{"compound": "RbCaHfNbO6", "space_group": "No. 216", "method": "MACE-MPA-0 (machine-learned potential)", "remark": "without LO-TO splitting", "top optical phonon [cm⁻¹]": 841}
{"compound": "Ca2TiSnO6", "space_group": "No. 87", "method": "GGA-PBE", "energy of formation [eV per atom]": -2.67}
{"compound": "rock-salt AgCl", "space_group": "Fm-3m", "system": "+1% biaxial strain in the (001) plane", "method": "PET-OMat-S (machine-learned potential)", "volume [Å³ per atom]": 22.1, "observed": "unstrained AgCl (Fm-3m): volume 21.33 Å³/atom (diffraction)"}
{"compound": "Pb2ZrTiO6", "space_group": "P4mm", "system": "+1.5% uniaxial strain along [100]", "method": "GGA-PBEsol", "remark": "doubtful", "mean electron mass [electron masses]": 0.84}
{"compound": "Zr6MnTe2", "space_group": "No. 189", "method": "LDA", "net moment [μB per atom]": 0.06}
{"compound": "Pb6HgZnSe8", "space_group": "No. 10", "system": "(001) biaxial strain, ε = -1.2%", "method": "MACE-MPA-0 (machine-learned potential)", "energy relative to the unstrained cell [meV/atom]": 1.066, "mean in-plane stress, positive in tension [GPa]": -0.470}
{"compound": "ordered In0.25Ga0.75N", "space_group": "No. 221", "method": "WC", "remark": "doubtful", "density of states within about 0.2 eV of the Fermi level [states/eV per atom]": 0.089}
{"compound": "Cu2PbO2", "space_group": "No. 15", "system": "(001) biaxial strain, ε = -1.5%", "method": "PET-OMat-S (machine-learned potential)", "volume [Å³ per atom]": 15.2, "observed": "unstrained Cu2PbO2 (C2/c): volume 15.08 Å³/atom (diffraction)"}
{"compound": "titanium disulfide", "system": "isolated sheet, lattice fixed to that of TiSe2", "method": "RPBE", "ionization potential [eV]": 6.16}
{"compound": "ordered Si0.5Ge0.5", "space_group": "No. 8", "method": "r2SCAN+rVV10", "volume [Å³ per atom]": 21.3}
{"compound": "ordered Ge0.3125Si0.6875", "space_group": "No. 6", "system": "(010) biaxial strain, ε = -2%", "method": "r²SCAN", "longest distance from Ge to its first shell of neighbours [Å]": 2.413, "strain normal to the (010) plane [%]": 0.951}
{"compound": "ordered NbW0.5Mo0.5", "space_group": "No. 25", "method": "GGA-PBEsol", "calculated band gap [eV]": 0.00}